Calculated properties

fcc nickel by DFT-PBE → DOS within ~0.2 eV of E_F 1.660 states/eV per atom, average band velocity magnitude at E_F 2.868 10⁵ m/s, spin polarisation of the electronic states near the Fermi level -79.17 %, maximum site-projected spin moment 0.722 μB; vs expt.: ordered moment = 0.62 μB (for Ni, neutron scattering)
SrZrNi10 in P6/mmm by PET-OMat-S (machine-learned potential) → atomic volume 13.5 Å3/atom
YSc2InN4 in Cmme by PET-MAD-S 1.6+D3(BJ) (machine-learned potential) → Voigt–Reuss–Hill shear modulus 129.6 GPa, aggregate Young's modulus Y (VRH) 315.1 GPa, maximum zone-centre phonon frequency ω_max of the modelled cell 676.0 cm-1, relative energy vs. I4/mmm ordering -15.88 meV/atom
NaCuBr2 in R-3m by DFT (r2SCAN) (remark: doubtful) → hole effective mass (harmonic mean over directions) 1.796 mₑ